Within r2SCAN+rVV10, In2NP (P-6m2) (remark: doubtful) is found to have a mean density of states in a window of roughly ±0.2 eV centred on EF of 0.135 states/eV per atom.

Within r2SCAN, Lu4IrCuZn2 (R-3m) is found to have a volume of 19.6 A^3/atom.

ScInN2 (R-3m, No. 166) was studied in GW (G₀W₀@PBE), where its calculated band gap equals 2.97 eV.

Within PBEsol, rock salt InP (Fm-3m, No. 225) is found to have a volume of 20.3 A^3/atom. Experimentally, InP (F-43m) has a volume of 25.27 Å³/atom (diffraction).

half-Heusler MnCuSb was studied in PBE (remark: not the ground state), where its volume equals 19.1 A^3/atom.

A freestanding sheet of VNbS4 (uniaxial ε = -1% along the shortest lattice translation) was studied in LDA, where its net spin moment equals 0.00 μB per atom.

Within HSE06+D3(BJ)-ATM, Sc2InGaO6 (R3, No. 146) (ε_biax = -1% in the (11-20) plane) is found to have a calculated direct gap Eg,dir of 5.613 eV.

Within vdW-DF-C09, Zr6FeTe2 (P-62m, No. 189) (ε_biax = -3% in the (0001) plane) is found to have a mean density of states in a window of roughly ±0.2 eV centred on EF of 1.051 states/eV per atom.

TmDyFe6 (P63/mmc) was studied in PBE, where its unit cell dimension a equals 5.762 angstrom and its lattice constant c equals 8.624 angstrom.

Within PET-MAD-S 1.6 (machine-learned potential), Li4CaB2O6 (Pnnm, No. 58) (ε_biax = +1.5% in the (100) plane) is found to have an energy difference ΔE with respect to the unstrained lattice of 1.837 meV per atom and a half-trace of the in-plane stress tensor (compression negative) of 1.960 GPa.

TlCu4S3 (P4/mmm, No. 123) was studied in PET-OMat-S (machine-learned potential), where its formation enthalpy equals -0.22 eV atom⁻¹.

Within PBE+U, CuCoCrF6 (P4_2nm, No. 102) is found to have a volume of 12.4 A^3/atom.

Within r2SCAN+D3(BJ)-ATM, cubic NaMgF3 is found to have a calculated band gap of 7.11 eV.

Within r2SCAN, Ba3SnTa2O9 (P63/mmc) is found to have a mh* (harmonic average over directions) of 0.927 mₑ.

K2OsCl5Br (I4mm, No. 107) (ε_biax = +1.5% in the (001) plane) was studied in SevenNet-l3i5 (machine-learned potential), where its volume equals 29.1 A^3/atom.

anatase (TiO2) was studied in MACE-MPA-0 (machine-learned potential), where its energy difference ΔE vs. the rutile-type polymorph equals -29.34 meV per atom.